Calculated properties

We ran r²SCAN on BeCN₂ (Fmm2) and found that its computed band-gap energy is 3.30 eV.

When NaLiSn2Cl6 (R3) is calculated with r²SCAN, the computed band-gap energy is 4.05 eV.

When chalcopyrite cadmium silicon arsenide is calculated with DD-RSH-CAM with spin-orbit coupling, the computed band-gap energy is 1.55 eV. Experiment gives CdSiAs2 (I-42d) a band gap of 1.55 eV.

We ran HSE06+D3 on Tl2O (P63/mmc) and found that its computed band-gap energy is 0.45 eV.

When Rb₂Ba₄O (C222) is calculated with r2SCAN+rVV10, the computed band-gap energy is 0.00 eV.

We ran HSE06 on LiCu₂VO₄ (I4̄2m) and found that its computed band-gap energy is 2.19 eV.

When CsYSe4 (P4/nbm) is calculated with G0W0 with spin-orbit coupling, the computed band-gap energy is 1.76 eV.

We ran HSE06 on Ca₂CdAs₂ (Cmc2₁) and found that its computed band-gap energy is 1.63 eV. Experiment gives Ca2CdAs2 (Cmc21) a band gap of 1.0 eV (UV/vis absorption).

When PbTeI6 (R3) is calculated with HSE06, the computed band-gap energy is 2.18 eV.

When ZnAl (P6₃/mmc) is calculated with r²SCAN, the computed band-gap energy is 0.00 eV.

When SnI₂Cl₄ (Pca2₁) is calculated with HSE06, the computed band-gap energy is 1.96 eV.

When TlAg₂GaTe₄ (I4̄) is calculated with r2SCAN+rVV10, the computed band-gap energy is 0.19 eV.